DFT results

PbCdTe$_{2}$ (space group #186), atomically thin sheet, 1 ML; DFT-HSE06 (remark: doubtful); ionization potential: 3.09 eV
ceria (cerium dioxide), (111)-oriented surface, film 6.3 angstroms in thickness; DFT-PBE; surface energy: 0.66 J/m² [observed: CeO2 (Fm-3m): mean surface energy 1.16 J/m² (surface enthalpy, anhydrous surface, averaged over facets, calorimetry on nanoparticles)]
ordered PdGe$_{0.5}$Si$_{0.5}$(100) slab (space group #31), film 6.9 angstroms in thickness; DFT-PBE; work function: 4.33 eV
Cu3TaSeS3 (space group R3m); DFT-PBEsol; hole mass (harmonic mean over directions): 0.692 m_e; highest zone-centre vibration of the computed cell: 409.7 cm⁻¹; energy of mixing from Cu3TaS4 and Cu3TaSe4 in the P-43m structure: -3.006 meV/atom
potassium aluminum molybdate (KAlMo$_{2}$O$_{8}$) (space group #164), (10$\bar{1}$0)-oriented surface, film 4.9 angstroms in thickness; DFT-r2SCAN; electron affinity: 5.95 eV
rhenium trioxide (ReO$_{3}$) (space group #182), ε$_{biaxial}$ = +1.5%, strain plane (0001); DFT-PBEsol; lattice constant a: 4.920 Å; lattice constant c: 4.398 Å [observed: unstrained ReO3 (P6322): a = 4.85, c = 4.48 Å (powder X-ray diffraction)]
ZrTiS$_{2}$Se$_{2}$ (space group #164), S$_{\mathrm{Se}}$[0] center, 24 atoms per supercell, pure elements as reference; PBE+D3(BJ); defect formation energy: -0.56 eV
zincblende Si$_{0.5}$Ge$_{0.5}$(110) slab, slab thickness 4.0 Å, H-passivated; DFT-r2SCAN; electron affinity: 2.79 eV
CoIrNi2Si8 (space group R-3m); DFT-PBEsol; volume: 13.4 Å³ per atom
Sn$_{3}$GeSi$_{8}$ (space group #8), Sn$_{\mathrm{Si}}$[0] center (site 4 of 8), 36 atoms per supercell, pure elements as reference; MACE-MPA-0 (machine-learned potential); defect formation energy: 0.06 eV
EuGe2-type barium disilicide; RPBE (remark: doubtful: it includes the strain energy of another functional's geometry); energy of formation: -0.32 eV per atom [observed: BaSi2 (Pnma): formation enthalpy -140 kJ/mol (powder, Knudsen effusion vapour pressures)]
ordered W$_{0.25}$Mo$_{0.75}$ (space group #166), V$_{\mathrm{Mo}}$[0] center, tungsten-rich, 32 atoms/cell; PET-OMAD-S (machine-learned potential); defect formation energy: 3.15 eV
cesium bromide (CsBr) (space group #139), H$_{\mathrm{i}}$[0] center, 32-atom simulation cell, -1.5% equibiaxial strain parallel to (001); DFT-PBE; largest shift of a host atom: 0.021 Å
GeSi2N4 (space group P21/m), (001) surface, 13.6 Å film; DFT-HSE06; ionization potential: 6.60 eV
HfZrTi2Si4 (space group P-1); DFT-PBEsol; density of states within about 0.4 eV of the Fermi level: 0.359 states/eV per atom
α-MoB2 (space group P6/mmm), (11-20) surface, 9.1 Å film; r2SCAN+SOC; work function: 5.34 eV